Simulation summary

tetragonal BaTiO3 (P4mm), -2.4% uniaxial strain along [110] | GW (G0W0 from PBE) | calculated minimum direct band gap 3.736 eV [observed: unstrained BaTiO3 (tetragonal, P4mm): smallest direct gap 3.05 eV (single crystal, 298 K, from k^2 extrapolation, optical absorption edge)]
tetragonal Ag4SeF2 (I4/mmm, no. 139), in the Ag4SF2 lattice | rev-vdW-DF2 | calculated minimum direct band gap 2.060 eV
orthorhombic Ga2AlP2As (Pmm2, no. 25) | r2SCAN50 | calculated minimum direct band gap 4.218 eV
monoclinic C4O2Se4 (P21/c, no. 14), under an applied pressure of 1.5 GPa | HSE06+D3 | calculated minimum direct band gap 3.482 eV
rhombohedral ordered In0.75Ga0.25Se (R3m, no. 160), biaxial ε_∥ = -1%, (0001) plane | HSE06+D3 | calculated minimum direct band gap 1.526 eV | E_strained − E_unstrained 2.123 meV/atom | average in-plane stress (σ_xx + σ_yy)/2 (tensile > 0) -1.095 GPa
orthorhombic PbMgSe2 (Pmmn, no. 59), under +3% shear between [010] and [100] | HSE12s | calculated minimum direct band gap 1.906 eV
orthorhombic Cs3Na6SbAs2O12 (I222, no. 23) | HSE06 | calculated minimum direct band gap 4.628 eV
K4BeAsP (R3m) | HSE06 | calculated minimum direct band gap 1.677 eV
cubic Li3GaN2 (Ia-3, no. 206), biaxial ε_∥ = -3%, (110) plane | WC | calculated minimum direct band gap 2.527 eV [observed: unstrained Li3GaN2 (Li3AlN2 type, Ia-3): optical gap 4.15 eV (298 K, optical absorbance and photoacoustic)]
rhombohedral Ba2CaB2O6 (R-3m, no. 166) | HSE06@PBE | calculated minimum direct band gap 6.029 eV
tetragonal RbMgCuTe2 (I-4m2, no. 119), +1% strain applied along the [110] axis | HSE06 | calculated minimum direct band gap 2.598 eV | E_strained − E_unstrained 0.178 meV/atom | uniaxial stress σ (positive in tension) 0.266 GPa
tetragonal ZrSiSe4 (I41/amd, no. 141) | B1WC | calculated minimum direct band gap 1.923 eV
In3Al2PSb4 (C2), +3% biaxial strain in the (001) plane | SCAN | calculated minimum direct band gap 0.253 eV
GaAl3BP5 (R3m), -1% biaxial strain in the (10-10) plane | evGW0@r2SCAN | calculated minimum direct band gap 2.011 eV
monoclinic MgZn3Hg2Te6 (C2, no. 5) | HSE06 | calculated minimum direct band gap 1.478 eV
La2Sn2O7 (Fd-3m), -1% uniaxial strain along [001] | PBE0 | calculated minimum direct band gap 5.141 eV [observed: unstrained La2Sn2O7 (cubic, Fd-3m): optical gap 3.93 eV (hydrothermal powder, 13 nm crystallites, from absorption edge, UV-vis diffuse reflectance)]
orthorhombic FeC4O4 (Ibam, no. 72), -1% strain applied along the [100] axis | HSE06 | calculated minimum direct band gap 3.099 eV
tetragonal Cs2InF5 (P4/mmm, no. 123), biaxial ε_∥ = -0.75%, (001) plane | RS-DDH | calculated minimum direct band gap 9.801 eV
rhombohedral ordered Si0.2Ge0.8 (R-3m, no. 166), biaxial ε_∥ = +1%, (11-20) plane | HSE06 | calculated minimum direct band gap 0.920 eV [observed: Si0.2Ge0.8 (hexagonal (lonsdaleite, 2H) random alloy, P63/mmc): band gap 0.57 eV (nanostructure, 4 K, photoluminescence)]
YVO4 (I41/amd), -2% biaxial strain in the (100) plane | SCAN | calculated minimum direct band gap 3.430 eV [observed: unstrained YVO4 (I41/amd): band gap 3.8 eV]
tetragonal CuBS2 (I-42d, no. 122), biaxial ε_∥ = +1.6%, (100) plane | HSE06 | calculated minimum direct band gap 2.885 eV | E_strained − E_unstrained 3.921 meV/atom | average in-plane stress (σ_xx + σ_yy)/2 (tensile > 0) 2.888 GPa [observed: CuBS2 (I-42d): optical gap 3.61 eV (at an unstated temperature, by diffuse reflectance, on a powder)]
monoclinic Cd4Mg3ZnS2Te6 (Cm, no. 8) | HSE06 | calculated minimum direct band gap 1.786 eV
orthorhombic HgBrI (Cmc21, no. 36), under an applied pressure of 2 GPa | r2SCAN+D3(BJ) | calculated minimum direct band gap 2.064 eV [observed: HgBrI (alloy, Cmc21) at ambient pressure: band gap 2.7 eV (approximate absorption edge from UV-vis diffuse reflectance)]
trigonal KMgIrCl6 (P312, no. 149), in the RbMgIrCl6 lattice | HSE06 | calculated minimum direct band gap 3.921 eV | median optical transition energy E_med 10.60 eV
trigonal Sr2BO3Br (P321, no. 150) | DD-r2SCANH | calculated minimum direct band gap 5.795 eV
orthorhombic Al4B3P7 (Imm2, no. 44) | PBE0 | calculated minimum direct band gap 2.377 eV
hexagonal WSe2 (P-6m2, no. 187), under an applied pressure of 2 GPa | GW (G0W0 from PBEsol) | calculated minimum direct band gap 2.222 eV [observed: WSe2 (P63/mmc) at ambient pressure: smallest direct gap 1.62 eV (spectroscopic ellipsometry)]
orthorhombic PbGe2SSe2 (Imm2, no. 44), under an applied pressure of 4 GPa | r2SCANh | calculated minimum direct band gap 0.386 eV | median optical transition energy E_med 2.790 eV
trigonal S (P3221, no. 154), biaxial ε_∥ = +3%, (11-20) plane | r2SCAN+D3(BJ) | calculated minimum direct band gap 2.087 eV
BaSrCa4P2Sb2 (I4mm) | PBEsol | calculated minimum direct band gap 1.558 eV
monoclinic RuO4 (C2/c, no. 15), -1.5% strain applied along the [100] axis | HSE06+D3(BJ) | calculated minimum direct band gap 3.562 eV | median optical transition energy E_med 6.297 eV
monoclinic Ba3Bi2P4 (C2/c, no. 15) | B1WC | calculated minimum direct band gap 1.380 eV